compound & space group & system & functional & remark & highest-frequency Γ mode without LO–TO splitting [cm^-1] & observed \\
\hline
Ti6Al3C2N & Cm & -1.2% biaxial strain in the (010) plane & r2SCAN meta-GGA & without LO-TO splitting & 705 & - \\
wolframite-type magnesium molybdate & P2/c & - & rVV10 & without LO-TO splitting & 859 & - \\
rhombohedral magnesium selenide (MgSe) & R3m & [1-100] axis strained uniaxially by +1.6% & PET-MAD-S 1.6+D3(BJ) (machine-learned potential) & without LO-TO splitting & 322 & - \\
monoclinic Pd5Sn & C2/m & +3% (010) biaxial strain, out-of-plane dimension fixed & PET-OMat-S (machine-learned potential) & without LO-TO splitting & 168 & - \\
CaAuAl & P4/nmm & - & PET-MAD-S 1.6 (machine-learned potential) & without LO-TO splitting & 282 & - \\
CaO & P63/mmc & -0.75% biaxial strain in the (0001) plane & r2SCAN meta-GGA & without LO-TO splitting & 541 & unstrained CaO (Fm-3m): highest zone-centre phonon 311 cm⁻¹ \\
hexagonal Ba3NAs & P63/mmc & - & DFT (PBEsol) & without LO-TO splitting & 461 & - \\
orthorhombic V5Os & Cmmm & - & r2SCAN meta-GGA & without LO-TO splitting & 315 & - \\
Zr3NbC2N2 & P-6m2 & - & DFT (PBEsol) & without LO-TO splitting & 685 & - \\
tetragonal AuInGeO4 & I-4 & in the AgInGeO4 lattice & MACE-MPA-0 (machine-learned potential) & without LO-TO splitting & 725 & - \\
rhombohedral CdGaAsSe & R3m & - & DFT (PBEsol) & without LO-TO splitting & 247 & - \\
rhombohedral AlGeSe & R-3m & - & rev-vdW-DF2 & without LO-TO splitting & 402 & - \\